* BeSbF5 (P21/c): r2SCAN+rVV10 average volume per atom 13.8 Å^3/atom
* SrGdH4 (P4/mmm): r2SCAN average volume per atom 14.2 Å^3/atom
* K2Te (Fm-3m): r2SCAN0 average volume per atom 45.3 Å^3/atom; vs lab value: volume = 45.15 Å³/atom (diffraction)
* Na2Bi2Al3F17 (C2/m): HSE06 calculated band gap 5.30 eV
* AlYBaSe4 (P21, #4): r2SCAN+rVV10 ΔEf -1.87 eV atom⁻¹
* MgS2O7 (P-1): DD-r2SCANH calculated band gap 11.03 eV
* GaAu (Pnma, #62): r2SCAN modulus of elasticity in shear 27 GPa, tensile modulus 74 GPa
* In3Mn2Li3O8 (R3m, #160): r2SCAN+U average volume per atom 11.4 Å^3/atom
* Co5Fe4Ge3 (Imm2, #44): r2SCAN ΔEf -0.18 eV atom⁻¹
* MoCdBr6 (C2, #5): r2SCAN+rVV10 calculated minimum direct band gap 0.13 eV
* IrTe6I3 (R-3c): HSE06 calculated minimum direct band gap 1.31 eV
* Ca2AsCl (R-3m, #166): r2SCAN ε∞ (r2SCAN) 5.27
* SrSm2Zr4F24 (P4/mmm): PBE0 average volume per atom 21.4 Å^3/atom
* CoSO4 (Cmcm): r2SCAN total magnetic moment per atom 0.00 μB per atom
* NpMn2 (Fd-3m): r2SCAN total magnetic moment per atom 0.62 μB per atom; vs lab value: saturation moment per atom = 0.13 μB (cubic Laves phase (MgCu2 type), magnetization)
* vacancy-ordered double perovskite rubidium hexabromopalladate: r2SCAN calculated density 4.37 g/cm^3, signed distance to the hull of all other phases (positive above) -71 meV atom⁻¹, cohesion energy 2.66 eV atom⁻¹
* BiEuBa2O6 (R-3, #148), U: 5, valence: 3: r2SCAN+U, with Eu³⁺ and U = 5 eV top of the occupied 4f states (r2SCAN+U) -3.0 eV, energy position of the first unoccupied 4f state from r²SCAN+U 2.7 eV
* HfScSi2 (Amm2, #38): r2SCAN calculated density 6.68 g/cm^3, signed distance to the hull of all other phases (positive above) 16 meV atom⁻¹, cohesion energy 5.78 eV atom⁻¹, DOS at the Fermi level 0.37 per eV per atom
* Sc2EuGe2 (I4/mmm, #139): PBE total magnetic moment per atom 1.35 μB per atom
* GaCd3Sb3 (Pnma, #62): r2SCAN+rVV10 total magnetic moment per atom 0.00 μB per atom
* Sc2B3C (Pmm2, #25): r2SCAN+rVV10 average volume per atom 9.4 Å^3/atom
* CsCr3TeO8 (C2/m): r2SCAN+U ΔEf -1.98 eV atom⁻¹
* Mn2NiCl6 (C2/m, #12): PBE average volume per atom 21.9 Å^3/atom
* Tc4Cu3O12 (Im-3, #204): r2SCAN bulk modulus K 235 GPa